crystal & symmetry & case & theory & remark & result & experimental value \\
\hline
PdTaNbSe6 & Cm & +0.75% biaxial strain in the (001) plane & r2SCAN+rVV10 & - & longest distance from Ta to its first shell of neighbours 2.729 Å; strain normal to the (001) plane -0.236 % & - \\
V₄Ni₄PbSi₃ & P4̄3m, cubic & - & PBE & - & volume 14.8 Å³ per atom & - \\
VTe₂ & - & free-standing 2D crystal, uniaxially strained in-plane by +1.5%, normal to a shortest lattice vector & LDA & - & theoretical band gap 0.00 eV & - \\
Ag₂Cd & I4/mmm, tetragonal & +0.75% (001) biaxial strain & PBEsol & - & density of states within about 0.2 eV of the Fermi level 0.286 states/eV per atom; energy relative to the unstrained cell 0.628 meV/atom; mean in-plane stress, positive in tension 0.734 GPa & - \\
In2GaAl4P7 & Imm2 & - & PBE & - & theoretical band gap 1.38 eV & - \\
CdCoSe₂ & Cm, monoclinic & - & PBEsol & - & largest spin moment on one atom 1.858 μB & - \\
TaMoS₂Te₂ & P3m1, trigonal & - & optB86b-vdW & doubtful: it includes the strain energy of another functional's geometry & energy of formation -0.65 eV per atom & - \\
BaLaBiCl8 & C2 & - & PBEsol & - & lattice constant a 8.584 Å; lattice constant b 12.59 Å; lattice constant c 5.360 Å; density 4.536 g/cm³; mean distance to the nearest neighbour 2.856 Å; β of the conventional cell 103.6 ° & - \\
WMoN & I4₁md, tetragonal & [110] axis strained by +2%, remaining dimensions unchanged & LAK & - & density of states within about 0.2 eV of the Fermi level 0.565 states/eV per atom & - \\
Ag₃Cu₂NiSn₂ & R3m, rhombohedral & - & SevenNet-l3i5 (machine-learned potential) & without LO-TO splitting & top optical phonon 164 cm⁻¹ & - \\
ReLi2Cl6 & R-3 & - & r2SCAN+rVV10 & not the ground state; without LO-TO splitting & top optical phonon 353 cm⁻¹ & - \\
Gd2Pd2Pb & P4/mbm & - & r²SCAN & - & theoretical band gap 0.00 eV & - \\
ordered Hf₀.₅Zr₀.₅Si & P2₁/c, monoclinic & uniaxial strain ε = +3% along [001] & PET-MAD-S 1.6 (machine-learned potential) & - & energy relative to the unstrained cell 9.626 meV/atom; uniaxial stress, positive in tension 5.870 GPa & - \\
RuCuAg & I4mm, tetragonal & +0.5% (110) biaxial strain & PET-OMat-S (machine-learned potential) & - & volume 14.5 Å³ per atom & - \\
SnSi2 & P3m1 & -1.2% biaxial strain in the (0001) plane & CHGNet 0.3.0 (machine-learned potential) & doubtful: it relaxed to a cell whose proportions differ from the given one's by over 8% & energy relative to the unstrained cell 1.722 meV/atom; mean in-plane stress, positive in tension -0.835 GPa & - \\
rock-salt TiN & Fm-3m & -1% uniaxial strain along [001] & r2SCAN+D3(BJ)-ATM & without LO-TO splitting & top optical phonon 560 cm⁻¹ & - \\
willemite-II Si₃N₄ & - & +1% (001) biaxial strain & r2SCAN+rVV10 & - & volume 9.6 Å³ per atom & unstrained Si3N4 (P63/m): volume 10.39 Å³/atom (150 K, diffraction) \\
Cs₄Au₆S₅ & P31m, trigonal & [0001] axis strained by +1.5%, remaining dimensions unchanged & PBEsol & without LO-TO splitting & top optical phonon 355 cm⁻¹ & - \\
ordered Ge₀.₇₅Sn₀.₂₅ & P6₃mc, hexagonal & - & PET-OMat-S (machine-learned potential) & - & energy of formation 0.04 eV per atom & - \\
ZrMoIr2Si2 & Pmc21 & - & LDA (VWN) & - & density of states within about 0.4 eV of the Fermi level 0.511 states/eV per atom & - \\
LaAlO₃ & I4/mcm, tetragonal & shear strain of +4.5% between the [110] and [001] directions & r²SCAN & - & mean distance to the nearest neighbour 2.024 Å; shortest distance from Al to its first shell of neighbours 1.899 Å; longest distance from Al to its first shell of neighbours 1.907 Å & - \\
TiTaRu₂ & P4/mmm, tetragonal & - & r²SCAN & - & volume 15.1 Å³ per atom & - \\
Ti₃Nb₂CN₄ & R3m, rhombohedral & uniaxial strain ε = -1% along [0001] & PBEsol & - & lattice constant a 3.027 Å; lattice constant c 37.32 Å; density 6.686 g/cm³; mean distance to the nearest neighbour 2.134 Å; shortest distance from N to its first shell of neighbours 2.096 Å; longest distance from N to its first shell of neighbours 2.188 Å & - \\
h-BN & P63/mmc & - & PET-OMAD-S (machine-learned potential) & doubtful: it includes the strain energy of another functional's geometry & energy of formation -1.35 eV per atom & formation enthalpy -250 kJ/mol (298 K, NIST-JANAF thermochemical tables) \\
GaAlO3 & R3c & +1.5% uniaxial strain along [0001] & PBEsol & - & theoretical band gap 3.79 eV & GaAlO3 (alloy, R-3c): band gap 6.45 eV (film, XPS energy-loss onset) \\
In₃P₂Sb & Imm2, orthorhombic & - & PBE & doubtful & shear modulus (Hill average) 26.24 GPa; Young's modulus (Hill average) 67.00 GPa; Poisson's ratio (Hill average) 0.277; Vickers hardness (empirical estimate) 3.962 GPa; longitudinal speed of sound in a polycrystal 4.138 km/s; transverse speed of sound in a polycrystal 2.300 km/s & - \\
body-centered tetragonal ZnO & - & - & rev-vdW-DF2 & - & lattice constant a 5.566 Å; lattice constant c 3.277 Å; density 5.324 g/cm³; mean distance to the nearest neighbour 1.956 Å; shortest distance from Zn to another atom 1.956 Å & ZnO (zincite, P63mc): density 5.6 g/cm³ \\
LiGaMo₂O₈ & P1̄, triclinic & (010) plane strained biaxially by -3.6%, remaining dimensions unchanged & PBEsol & doubtful: two programs disagree under PBEsol & hole mass (harmonic mean over directions) 4.466 m_e & - \\
GaAs & R3̄m, rhombohedral & - & GW (G₀W₀@PBE) & - & theoretical band gap 0.70 eV & GaAs (zincblende, F-43m): band gap 1.42 eV (298 K) \\
CoNiSnSi & P4mm, tetragonal & - & LDA & - & mean Fermi velocity 3.536 10⁵ m/s & - \\
InSe & - & free-standing 2D crystal & LDA & - & mean in-plane Young's modulus of the sheet 52.67 N/m & - \\
PtAgCuAl & Pmmm, orthorhombic & - & PET-MAD-S 1.6 (machine-learned potential) & - & volume 14.4 Å³ per atom & - \\